Experimentally, MgSe (F-43m) has a band gap of 4.05 eV (zinc blende, 300 K). HSE12 gives zinc-blende MgSe a calculated band-gap energy of 4.0 eV. rev-vdW-DF2 predicts that Ge2Te3 in R-3m has a calculated band-gap energy of 0.0 eV. HSE gives NaAgF2 in P21/m a calculated band-gap energy of 2.6 eV. When LuVO4 (I41/amd) is measured, the band gap is 3.8 eV (single crystal). DD-r²SCANH gives scheelite LuVO4 a calculated band-gap energy of 4.8 eV. HSE gives CsKSe in F-43m a calculated band-gap energy of 2.7 eV. HSE gives MgZnGeS4 in I-4 a calculated band-gap energy of 3.6 eV. HISS predicts that ordered Zr0.5Ti0.5Ni3 in Cmmm has a calculated band-gap energy of 0.0 eV. r²SCAN predicts that CsOsF6 in R-3 (-1.5% uniaxial strain along [1-100]) has a calculated band-gap energy of 2.1 eV. r²SCAN predicts that Ag2Zn2AlGaSe6 in P1 has a calculated band-gap energy of 0.8 eV. HSE gives MgCuZn2 in P4/mmm a calculated band-gap energy of 0.0 eV. mTASK gives ordered Zn0.5Hg0.5S in P3m1 a calculated band-gap energy of 1.5 eV. optB88-vdW gives CaMg5As4 in P-3m1 a calculated band-gap energy of 1.1 eV. HSE predicts that TiIr5P in P4/mmm has a calculated band-gap energy of 0.0 eV. GGA-PBEsol predicts that In4BNP4 in Cm has a calculated band-gap energy of 0.0 eV. r²SCAN predicts that SnSiO4 in I-4 has a calculated band-gap energy of 3.9 eV. HISS+SOC gives CdIn2GeAs4 in I-42m (at the lattice parameters of CdIn2SiAs4) a calculated band-gap energy of 0.9 eV. DD-r²SCANH predicts that orthorhombic InVO4 (+1.5% (100) biaxial strain) has a calculated band-gap energy of 5.9 eV. DD-RSH-CAM gives CaHfO3 in R3c a calculated band-gap energy of 7.9 eV. Experiment gives unstrained GaSe (R3m) a band gap of 2.0 eV. rVV10 predicts that gamma-GaSe (uniaxial [11-20] strain of -0.8%) has a calculated band-gap energy of 0.4 eV. TASK predicts that BaC2N2S2 in C2/c has a calculated band-gap energy of 5.3 eV. evGW@r²SCAN gives BeHg2Te3 in P3m1 a calculated band-gap energy of 0.6 eV. HSE gives Al3N2As in P3m1 a calculated band-gap energy of 0.0 eV. r²SCAN gives InGaSeTe in P1 a calculated band-gap energy of 0.6 eV. rVV10 predicts that PdPbS4 in C2/m has a calculated band-gap energy of 0.0 eV.